DFT results

La2TiWS6 (space group #4) / r2SCAN+rVV10 / largest atomic moment: 0.77 μB / magnetisation: 0.00 T / lead of parallel spins over the best other order: -81 meV per magnetic atom
Co2B (space group #63) / DFT (r2SCAN) (remark: the magnetic order is undecided) / largest atomic moment: 1.85 μB / magnetisation: 1.17 T / size of the spin polarisation at Fermi level: 47 % / lead of parallel spins over the best other order: 3 meV per magnetic atom [lab value: Co2B (I4/mcm): net moment 0.54 μB/atom (at a low temperature, by magnetometry, on a single crystal); Co2B (tetragonal CuAl2-type, I4/mcm): ordered moment 0.8 μB (for Co)]
NaMnNbO3 (space group #156) / r2SCAN+U / largest atomic moment: 3.84 μB / magnetisation: 0.00 T / lead of parallel spins over the best other order: -234 meV per magnetic atom
LaFe4Ga8 (space group #139) / DFT (r2SCAN) / largest atomic moment: 2.41 μB / magnetisation: 0.00 T / size of the spin polarisation at Fermi level: 0.00 % / lead of parallel spins over the best other order: -16 meV per magnetic atom
ScHf2N (space group #156) / DFT (r2SCAN) (remark: the magnetic order is undecided) / largest atomic moment: 0.13 μB / magnetisation: 0.00 T / size of the spin polarisation at Fermi level: 3 %
La2MgMn2P2N2 (space group #139) / DFT (r2SCAN) / largest atomic moment: 3.75 μB / magnetisation: 0.00 T / size of the spin polarisation at Fermi level: 0.00 % / lead of parallel spins over the best other order: -500 meV per magnetic atom
GeVO4 (space group #113) / r2SCAN+U / largest atomic moment: 0.83 μB / magnetisation: 0.00 T / lead of parallel spins over the best other order: -4 meV per magnetic atom
FeTiO3F (space group #4) / r2SCAN+U / largest atomic moment: 3.94 μB / magnetisation: 0.00 T / lead of parallel spins over the best other order: -119 meV per magnetic atom
CrWN2 (space group #38) / DFT (r2SCAN) / largest atomic moment: 2.84 μB / magnetisation: 0.00 T / lead of parallel spins over the best other order: -425 meV per magnetic atom
VCu3P2 (space group #115) / r2SCAN+rVV10 / largest atomic moment: 1.63 μB / magnetisation: 0.27 T / size of the spin polarisation at Fermi level: 63 % / lead of parallel spins over the best other order: 5.7 meV per magnetic atom
CaMnTiN3 (space group #59) / DFT (r2SCAN) / largest atomic moment: 3.24 μB / magnetisation: 0.00 T / size of the spin polarisation at Fermi level: 0.00 % / lead of parallel spins over the best other order: -214 meV per magnetic atom
Fe4Al9 (space group #139) / DFT (r2SCAN) / largest atomic moment: 1.01 μB / magnetisation: 0.00 T / size of the spin polarisation at Fermi level: 0.00 % / lead of parallel spins over the best other order: -19 meV per magnetic atom